Simulation summary

Sc$_3$Sb$_5$Te$_{12}$, free-standing 2D crystal | DFT-PBE (remark: doubtful) | ionization energy 5.09 eV
cesium dichloroiodide (CsICl$_2$) in R$\bar{3}$m, (10$\bar{1}$0) facet, 5.4 Å thick film | HSE06@PBE | ionization energy 6.58 eV
alpha-SnSe in Pnma, sheet, 1 layer | LAK | ionization energy 4.29 eV; vs observed: SnSe (orthorhombic (GeS-type, Pnma)): ionisation energy 4.92 eV ((100) face, XPS secondary cut-off)
MgCdSSe in P3m1, (11$\bar{2}$0) facet, 8.3 Å thick film | PBE+D3(BJ) | ionization energy 6.23 eV
CdPSe3 in R-3, sheet, 1 layer | DFT-HSE06 | ionization energy 6.25 eV
SnSSe in P3m1, free-standing 2D crystal, N = 4 layers | DFT (LDA) (remark: doubtful) | ionization energy 6.32 eV
Hf$_3$Zr$_2$S$_9$Se in Cm, free-standing 2D crystal, N = 2 layers | rVV10 | ionization energy 6.33 eV
CuPt-ordered Ga2PAs in R3m, (11-20) surface, 7.8 Å film | HSEsol | ionization energy 5.59 eV